{"compound": "hexagonal ZnSe", "measured": "density = 5.26 g/cm³ (wurtzite, 300 K), a = 3.996, c = 6.55 Å (wurtzite)", "method": "PBE", "crystal density [g/cm3]": 5.066, "average nearest-neighbour interatomic distance [Å]": 2.485, "unit-cell edge length a [Å]": 4.052, "lattice constant c [Å]": 6.655, "Zn-site bond length averaged over the 4 nearest neighbours [Å]": 2.486}
{"compound": "HfGe2SiO8", "space_group": "C2/m", "method": "SCAN", "reciprocal of the direction-averaged inverse hole effective mass [m0]": 1.571}
{"compound": "Ru-Fe compound RuFe4", "space_group": "Fmmm, no. 69", "method": "vdW-DF-cx", "calculated bandgap [eV]": 0.00}
{"compound": "Na2TaNbO6", "space_group": "P4/mmm", "system": "-1% biaxial strain in the (001) plane", "method": "PBE", "strain energy per atom [meV/atom]": 3.957, "half-trace of the in-plane stress tensor (compression negative) [GPa]": -4.967}
{"compound": "Mo2S3Se", "space_group": "P3m1", "system": "-1% uniaxial strain along [1-100]", "method": "PBE+D3(BJ)", "strain energy per atom [meV/atom]": 1.259, "stress along the uniaxial loading direction (positive for tension) [GPa]": -2.123}
{"compound": "SnSSe", "space_group": "R3m, no. 160", "method": "vdW-DF-C09", "electronic density of states near the Fermi level (within about 0.2 eV) [states/eV per atom]": 0.358, "average v_F [10⁵ m/s]": 6.080}
{"compound": "ordered HgI0.25Cl1.75", "space_group": "Pm, no. 6", "method": "PET-OMat-S (machine-learned potential)", "remark": "doubtful: it relaxed to a cell whose proportions differ from the given one's by over 8%", "lowest ω_opt(Γ) (< 0 if imaginary) [cm-1]": -107.5}
{"compound": "ZrSi5N8", "space_group": "Pm, no. 6", "method": "PBE", "electron effective mass [m0]": 1.14}
{"compound": "Nb2CN", "space_group": "P3m1, no. 156", "system": "-3% uniaxial strain along [1-100]", "method": "PBE", "remark": "doubtful", "average v_F [10⁵ m/s]": 3.342}
{"compound": "AlSb (aluminum antimonide)", "space_group": "R-3m, no. 166", "system": "at 8 GPa", "method": "LDA", "lowest ω_opt(Γ) (< 0 if imaginary) [cm-1]": 77.97}
{"compound": "NbSe2 (niobium selenide)", "system": "two-dimensional crystal, +1% uniaxial strain in its plane, at right angles to a shortest lattice vector", "method": "MACE-MPA-0 (machine-learned potential)", "lowest ω_opt(Γ) (< 0 if imaginary) [cm-1]": 110.8}
{"compound": "MoSTe", "space_group": "P3m1, no. 156", "system": "+1.6% biaxial strain in the (0001) plane", "method": "PBE+D3(BJ)", "lattice strain perpendicular to the (0001) planes [%]": -0.682}
{"compound": "LuNbO4", "space_group": "P-4m2", "system": "at 16 GPa", "method": "PBE+rVV10L", "reciprocal of the direction-averaged inverse hole effective mass [m0]": 1.386}
{"compound": "CsCl-type TiRu", "method": "PBE", "electronic density of states near the Fermi level (within about 0.2 eV) [states/eV per atom]": 0.255, "average v_F [10⁵ m/s]": 7.337}
{"compound": "Pb2O3 (lead oxide)", "space_group": "P2_1/c, no. 14", "system": "+1.2% uniaxial strain along [100]", "method": "PBEsol", "calculated bandgap [eV]": 1.11}
{"compound": "CdSn3O4", "space_group": "P4mm", "method": "r2SCAN", "remark": "doubtful: it includes the strain energy of another functional's geometry", "formation energy [eV per atom]": -1.19}
{"compound": "ScYN2", "space_group": "P4/mmm", "method": "PBEsol", "remark": "without LO-TO splitting", "highest optical phonon frequency at Γ [cm-1]": 527}
{"compound": "vacancy-ordered double perovskite Cs2SnCl6", "measured": "band gap = 3.9 eV (vacancy-ordered double perovskite)", "method": "HSEsol", "calculated minimum direct band gap [eV]": 3.992}
{"compound": "Mn-Ir-Ni-Al compound MnIr2NiAl4", "space_group": "Cmmm, no. 65", "method": "SevenNet-l3i5 (machine-learned potential)", "V/N [A^3/atom]": 13.4}
{"compound": "InAlAsSb", "space_group": "P3m1, no. 156", "method": "LDA", "remark": "doubtful: the gap is so narrow that the bands may be crossed or inverted", "calculated minimum direct band gap [eV]": 0.032}
{"compound": "Ga2AlPAs2", "space_group": "I-4m2, no. 119", "system": "-1.2% biaxial strain in the (100) plane", "method": "PBEsol+D3(BJ)", "reciprocal of the direction-averaged inverse hole effective mass [m0]": 0.203, "strain energy per atom [meV/atom]": 3.182, "half-trace of the in-plane stress tensor (compression negative) [GPa]": -1.986}
{"compound": "CuRh2O4 (copper rhodium oxide)", "space_group": "Fd-3m, no. 227", "system": "+0.5% biaxial strain in the (001) plane", "measured": "CuRh2O4 (I41/amd): ordered moment = 0.56 μB (for Cu, reduced by quantum fluctuations, at 4 K, by neutron diffraction, on a powder)", "method": "revPBE", "maximum local spin moment [μ_B]": 0.001}
{"compound": "In2GaP3 (indium gallium phosphide)", "space_group": "P3m1, no. 156", "method": "PBEsol", "K_0 [GPa]": 71}
{"compound": "WHf2VO8 (tungsten hafnium vanadium oxide)", "space_group": "Pm, no. 6", "system": "on the lattice of WTi2VO8", "method": "LDA", "electronic density of states near the Fermi level (within about 0.4 eV) [states/eV per atom]": 0.323, "spin polarisation in the vicinity of the Fermi level [%]": 41.66, "maximum local spin moment [μ_B]": 1.432}